First-principles data

- monoclinic ordered InTa₀.₅Nb₀.₅O₄ (space group P2, #3): r2SCAN+D3(BJ) volume per atom 12.0 A^3/atom
- tetragonal ordered PtGa₀.₂₅Al₀.₇₅ (space group P4/mmm, #123): r²SCAN volume per atom 14.5 A^3/atom
- orthorhombic Re₄CoNiSn₆ (space group Immm, #71): HSE03 volume per atom 19.2 A^3/atom
- tetragonal WRh₄ (space group I4/mmm, #139): MACE-MPA-0 (machine-learned potential) volume per atom 14.5 A^3/atom
- rhombohedral YCdInO₄ (space group R3m, #160): rev-vdW-DF2 volume per atom 15.4 A^3/atom
- AuGaO2 (space group R-3m), at 20 GPa: MACE-MPA-0 (machine-learned potential) volume per atom 11.3 A^3/atom
- orthorhombic ScAl₃AsS₃ (space group Immm, #71): r²SCAN volume per atom 18.0 A^3/atom
- CdTe: AFQMC volume per atom 34.3 A^3/atom; vs experimental value: volume 34.01 Å³/atom (diffraction)